First-principles data

AgCl (silver chloride) (R3m, #160), neutral V_{Cl} (site 1 of 3), 24-atom supercell
functional: DFT-PBEsol
theoretical maximum bandgap in the neighbourhood of the Fermi energy: 1.778 eV
theoretical gap between the highest occupied and lowest unoccupied levels: 0.000 eV
expt.: undoped AgCl (Fm-3m): band gap 3.25 eV

Ga2AlN2P (Imm2, #44), neutral P_{N}, 30-atom supercell
functional: DFT (LDA)
theoretical maximum bandgap in the neighbourhood of the Fermi energy: 0.315 eV
theoretical gap between the highest occupied and lowest unoccupied levels: 0.315 eV

Be2Zn4SeTe5 (Cm), Li substituting for Zn (site 4 of 4), 1 in 12
functional: DFT-PBEsol
theoretical maximum bandgap in the neighbourhood of the Fermi energy: 1.350 eV
theoretical gap between the highest occupied and lowest unoccupied levels: 0.000 eV

Rb2PuCl6 (P-3m1, #164), Bi_{Pu}, x_Bi = 25%
functional: B3LYP
theoretical maximum bandgap in the neighbourhood of the Fermi energy: 1.587 eV
cell spin magnetic moment: 11 μ_B
largest single-site spin moment (m_max): 4.211 μ_B

Ba2SrB2O6 (R-3m, #166), Si_{B}, sublattice concentration 1/8
functional: MS1
theoretical maximum bandgap in the neighbourhood of the Fermi energy: 1.940 eV
theoretical gap between the highest occupied and lowest unoccupied levels: 1.940 eV

ordered Ga0.6Al0.4P (C2, #5), Sn_{P} (site 3 of 3), sublattice concentration 1/15
functional: DFT-PBEsol
theoretical maximum bandgap in the neighbourhood of the Fermi energy: 1.084 eV
theoretical gap between the highest occupied and lowest unoccupied levels: 0.000 eV

Zn2Sn2PSb3 (C2, #5)
functional: hybrid DFT (HSE06)
theoretical maximum bandgap in the neighbourhood of the Fermi energy: 0.594 eV
theoretical gap between the highest occupied and lowest unoccupied levels: 0.594 eV

Ba3SrNb2O9 (P-3m1, #164)
functional: TASK
theoretical maximum bandgap in the neighbourhood of the Fermi energy: 3.973 eV
theoretical gap between the highest occupied and lowest unoccupied levels: 3.973 eV

β-strontium orthosilicate (P21/c, #14)
functional: DFT (LDA)
theoretical maximum bandgap in the neighbourhood of the Fermi energy: 4.490 eV
theoretical gap between the highest occupied and lowest unoccupied levels: 4.490 eV

Ti3Si5C8 (Pm, #6), Ge_{C} (site 3 of 8), sublattice concentration 1/16
functional: MGGAC
theoretical maximum bandgap in the neighbourhood of the Fermi energy: 0.580 eV
theoretical gap between the highest occupied and lowest unoccupied levels: 0.580 eV

PdPbF6 (R-3m), neutral H interstitial, 32-atom cell
functional: DFT (r2SCAN)
theoretical maximum bandgap in the neighbourhood of the Fermi energy: 0.863 eV
theoretical gap between the highest occupied and lowest unoccupied levels: 0.863 eV

BaYAgS2Se (Cmcm, #63), neutral V_{Se}, 36-atom supercell
functional: DFT (r2SCAN)
theoretical maximum bandgap in the neighbourhood of the Fermi energy: 1.410 eV
theoretical gap between the highest occupied and lowest unoccupied levels: 1.410 eV

AgInHfS4 (Imma, #74), Cd_{In}, sublattice concentration 1/4
functional: hybrid DFT (HSE06)
theoretical maximum bandgap in the neighbourhood of the Fermi energy: 1.585 eV
theoretical gap between the highest occupied and lowest unoccupied levels: 0.000 eV

BaI2O6 (C2/c, #15), K_{Ba}, sublattice concentration 1/4
functional: hybrid DFT (HSE06)
theoretical maximum bandgap in the neighbourhood of the Fermi energy: 4.735 eV
theoretical gap between the highest occupied and lowest unoccupied levels: 0.000 eV

InGaZnO4 (IGZO) (R3m, #160), Be_{In}, sublattice concentration 1/4
functional: r²SCAN0
theoretical maximum bandgap in the neighbourhood of the Fermi energy: 2.913 eV
theoretical gap between the highest occupied and lowest unoccupied levels: 0.000 eV
cell spin magnetic moment: 1 μ_B
largest single-site spin moment (m_max): 0.276 μ_B
expt.: undoped InGaZnO4 (R-3m): band gap 3.27 eV (powder, optical gap)

ZrGeO4 (I41/a)
functional: HSEsol
theoretical maximum bandgap in the neighbourhood of the Fermi energy: 5.879 eV
theoretical gap between the highest occupied and lowest unoccupied levels: 5.879 eV

Ga4P2AsSb (P-4m2), neutral As-on-Ga antisite (next to 2 P and 2 Sb), 32-atom cell
functional: hybrid DFT (HSE06)
theoretical maximum bandgap in the neighbourhood of the Fermi energy: 0.287 eV
theoretical gap between the highest occupied and lowest unoccupied levels: 0.287 eV

Ag2Ga2SeTe3 (C2, #5), P_{Te} (site 2 of 2), sublattice concentration 1/12
functional: hybrid DFT (HSE06)
theoretical maximum bandgap in the neighbourhood of the Fermi energy: 1.167 eV
theoretical gap between the highest occupied and lowest unoccupied levels: 0.000 eV

Hg2Zn3S4Se (Cm, #8), P_{S} (site 3 of 4), sublattice concentration 1/20
functional: DFT (r2SCAN)
theoretical maximum bandgap in the neighbourhood of the Fermi energy: 1.001 eV
theoretical gap between the highest occupied and lowest unoccupied levels: 0.000 eV

Ba2SiO4 (barium orthosilicate) (P21/m, #11), Ge_{Si}, sublattice concentration 1/8
functional: DD-r²SCANH
theoretical maximum bandgap in the neighbourhood of the Fermi energy: 7.676 eV
theoretical gap between the highest occupied and lowest unoccupied levels: 7.676 eV

KAgO2 (Pmmm, #47), neutral V_{Ag}, 32-atom supercell
functional: HSEsol
remark: doubtful
theoretical maximum bandgap in the neighbourhood of the Fermi energy: 0.783 eV

β-ZnP2 (P21/c), Au substituting for Zn (site 2 of 2), 1 in 16
functional: hybrid DFT (HSE06)
theoretical maximum bandgap in the neighbourhood of the Fermi energy: 1.291 eV
theoretical gap between the highest occupied and lowest unoccupied levels: 0.000 eV
expt.: undoped ZnP2 (beta, monoclinic, P21/c): band gap 1.6 eV (exciton optical spectroscopy)

KInBr3 (P-3), Rb substituting for K (9-fold site), 1 in 8
functional: hybrid DFT (HSE06)
theoretical maximum bandgap in the neighbourhood of the Fermi energy: 3.408 eV
theoretical gap between the highest occupied and lowest unoccupied levels: 3.408 eV

AlSe (P63mc), Br substituting for Se (site 4 of 4), 1 in 24
functional: DD-RSH-CAM
theoretical maximum bandgap in the neighbourhood of the Fermi energy: 1.139 eV
cell spin magnetic moment: 1 μ_B
largest single-site spin moment (m_max): 0.028 μ_B